Q: What does PET-OMAD-S (machine-learned potential) give for wakefieldite (YVO4) (+1% axial strain in the [001] direction)?
A: The mean lattice thermal conductivity at 300 K is 6.735 W/(m K), the lattice thermal conductivity across the c axis at 300 K is 5.599 W/(m K), the lattice thermal conductivity along the c axis at 300 K is 9.006 W/(m K) and the mean lattice thermal conductivity at 300 K with a single isotope of each element is 6.745 W/(m K).
When YVO4 (I41/amd) is measured, the thermal conductivity is 9.5 W/(m K) (single crystal, along c, undoped, approximate literature average). When unstrained YVO4 (I41/amd) is measured, the thermal conductivity is 8.9 W/(m K) (in the basal plane, 295 K, quasi-one-dimensional flash method).

Task: estimate the PET-MAD-S 1.6 (machine-learned potential) result for MgCO3 (P321).
Answer: mean lattice thermal conductivity at 300 K 8.736 W/(m K), lattice thermal conductivity across the c axis at 300 K 9.280 W/(m K), lattice thermal conductivity along the c axis at 300 K 7.647 W/(m K) and mean lattice thermal conductivity at 300 K with a single isotope of each element 8.824 W/(m K)
As measured, MgCO3 (magnesite, R-3c) has a thermal conductivity of 5.83 W/(m K) (polycrystal, 298 K), a thermal conductivity of 5.84 W/(m K) (293 K) and a thermal conductivity of 5.83 W/(m K).